Computed values

Task: estimate the WC result for ScInN2 in R-3m.
Answer: hole mass (harmonic mean over directions) 0.415 m_e

Q: What does SevenNet-l3i5 (machine-learned potential) give for CdSn$_{2}$MgO$_{4}$ in P4mm (remark: doubtful: it includes the strain energy of another functional's geometry)?
A: The formation energy is -1.32 eV/atom.

Q: What does GW (G0W0@PBE) give for In$_{2}$GaAlS$_{6}$ in R3 (at a pressure of 4 GPa)?
A: The calculated smallest direct gap is 1.994 eV.

Task: estimate the DFT (PBEsol) result for Fe$_{4}$Co$_{3}$Pt in P4/mmm (+2% isotropic strain within the (100) plane).
Answer: net magnetic moment 2.12 μB/atom

Task: estimate the mBJ result for CdMnTe2 in Cm (-0.75% biaxial strain in the (001) plane).
Answer: net magnetic moment 0.00 μB/atom

Q: What does LAK give for FeCo$_{2}$Pt in P$\bar{6}$m2 (at the lattice parameters of FeCo$_{2}$Ni)?
A: The density of states within about 0.2 eV of the Fermi level is 0.534 states/eV per atom, the mean Fermi velocity is 4.526 10⁵ m/s, the spin polarisation near the Fermi level is -57.69 % and the largest spin moment on one atom is 2.729 μB.

Q: What does DFT (r2SCAN) give for SrSi$_{6}$N$_{8}$ in Imm2 (-4.5% uniaxial deformation along [001], cell otherwise fixed)?
A: The mean distance to the nearest neighbour is 1.758 Å, the shortest distance from Si to its first shell of neighbours is 1.668 Å and the longest distance from Si to its first shell of neighbours is 1.746 Å.

Task: estimate the r2SCAN+D3(BJ) result for TaCl$_{2}$I$_{2}$ in Immm (sheared by +6.75% between the [010] and [100] axes).
Answer: calculated band gap 1.35 eV

Q: What does RPBE give for Ba$_{2}$OI$_{2}$ in Cmmm (remark: without LO-TO splitting)?
A: The highest zone-center phonon frequency is 307 cm-1.

Task: estimate the rSCAN result for Pb$_{7}$SiC$_{8}$ in P3m1 (remark: doubtful: it includes the strain energy of another functional's geometry).
Answer: formation energy 1.38 eV/atom

Task: estimate the DFT (r2SCAN) result for a sheet of NbWS2Te2 (-1% biaxial strain in its plane).
Answer: mean distance to the nearest neighbour 2.523 Å, height between the outermost atoms 3.391 Å, shortest distance from Nb to its first shell of neighbours 2.433 Å and longest distance from Nb to its first shell of neighbours 2.793 Å

Task: estimate the r2SCAN0 result for SnGeSi$_{6}$ in Cm.
Answer: calculated band gap 1.49 eV

Q: What does DFT (r2SCAN) give for CuAlO$_{2}$ in P4/mmm?
A: The density of states within about 0.2 eV of the Fermi level is 0.187 states/eV per atom and the mean Fermi velocity is 1.787 10⁵ m/s.

Q: What does PET-MAD-S 1.6 (machine-learned potential) give for TiCu in P4/nmm (-1.5% isotropic strain within the (001) plane)?
A: The lowest optical phonon at the zone centre (negative if imaginary) is 182.3 cm⁻¹.

Task: estimate the DFT (PBE) result for Hf$_{2}$Zr in P$\bar{3}$m1 (at a pressure of 1 GPa).
Answer: lattice constant a 3.203 Å, lattice constant c 15.26 Å, density 10.98 g/cm³, mean distance to the nearest neighbour 3.132 Å and mean distance from the Zr site to its 12 nearest neighbours 3.186 Å

Task: estimate the DFT (PBE) result for Ti2N2O in Cmc21 (-1% uniaxial strain along [100]) (remark: doubtful).
Answer: hole mass (harmonic mean over directions) 1.848 m_e

Task: estimate the DFT (PBEsol) result for BaAgBi in P63/mmc (at 1 GPa) (remark: without LO-TO splitting).
Answer: highest zone-center phonon frequency 135 cm-1

Task: estimate the DFT (r2SCAN) result for Sc2ZnSi in P4/mmm (at 3 GPa).
Answer: calculated band gap 0.00 eV

Q: What does SevenNet-0+D3(BJ) (machine-learned potential) give for Cs$_{3}$Na$_{3}$O$_{2}$Br$_{2}$ in Fmmm?
A: The shear modulus (Hill average) is 13.40 GPa and the Young's modulus (Hill average) is 33.54 GPa.

Q: What does WC give for NbW$_{2}$C$_{2}$N in P3m1 (+3% isotropic strain within the (0001) plane)?
A: The density of states within about 0.2 eV of the Fermi level is 0.250 states/eV per atom.

Task: estimate the DFT (LDA) result for PdNiGe$_{2}$ in Pmc2$_{1}$ (uniaxial [010] strain of -2.25%).
Answer: density of states within about 0.2 eV of the Fermi level 0.240 states/eV per atom, energy relative to the unstrained cell 2.648 meV/atom and uniaxial stress, positive in tension -2.709 GPa

Task: estimate the revPBE result for ZrSiO$_{4}$ in C2.
Answer: calculated band gap 5.03 eV
In experiments on ZrSiO4 (I41/amd), the band gap is 7.1 eV (estimate from synchrotron-excited luminescence spectra).

Task: estimate the DFT (PBE) result for AuAgSc$_{2}$ in Fm$\bar{3}$m.
Answer: bulk modulus 93 GPa

Task: estimate the hybrid DFT (HSE06) result for BaZnOS in Cmcm (uniaxial [100] strain of -3%).
Answer: calculated band gap 3.43 eV
When unstrained BaZnOS (Cmcm) is measured, the optical gap is 3.9 eV (give or take 0.3, at an unstated temperature, by diffuse-reflectance spectroscopy).